cubic CoPd₃ (Pm3̄m) by PBE → density of states within about 0.4 eV of the Fermi level 1.438 states/eV per atom, spin polarisation near the Fermi level -62.52 %, largest spin moment on one atom 2.051 μB [experiment: CoPd3 (alloy, Fm-3m): ordered moment = 2 μB (for Co, neutron diffuse scattering)]
orthorhombic CdHgZnS₃ (Imm2) by LDA → energy of formation -0.59 eV per atom